Within r2SCAN, MgCdZnO3 in P3m1 (uniaxial strain ε = -0.75% along [1-100]) is found to have a V/N of 13.2 Å³/atom.

Within HSE06, MgCu2GeTe4 in I-42m (+3% biaxial strain in the (001) plane) is found to have a V/N of 29.2 Å³/atom.

Within HSE06, manganese telluride in F-43m (at the lattice parameters of MgTe) is found to have a largest single-site spin moment (m_max) of 4.731 μB. Experiment gives unstrained MnTe (P63/mmc) an ordered moment of 4.35 μB (single crystal, for Mn, single-crystal neutron diffraction at 90 K).

Within r2SCAN, RbNa4CuO2Se in P4/mmm is found to have a CBM effective mass of 0.67 m0.

Within rVV10, ScSbS2F2 in Pmn21 is found to have a CBM effective mass of 1.22 m0.

Within evGW0@r2SCAN, Na2HfCl4Br2 in I4/m is found to have a calculated min. direct gap of 6.840 eV.

In2Ga3As4Sb in R3m ((0001)-plane biaxial strain: +2%, cell clamped out of plane) was studied in r2SCAN, where its calculated Eg equals 0.00 eV.

Within PBEsol, AgZnScSe3 in Cm is found to have a V/N of 25.2 Å³/atom.

CsKSe in F-43m was studied in PET-OMat-S+D3(BJ) (machine-learned potential), where its V/N equals 43.6 Å³/atom.

Within r2SCAN, Ge3Pb3C2 in R3m is found to have an electronic DOS in a window of about ±0.2 eV centered on the Fermi energy of 0.218 states/eV per atom.

Within PBEsol+D3, Zn4SeTe3 in P-4m2 is found to have a calculated Eg of 0.99 eV.

Within HSE06, CrW3Si8 in C222 is found to have a V/N of 12.9 Å³/atom.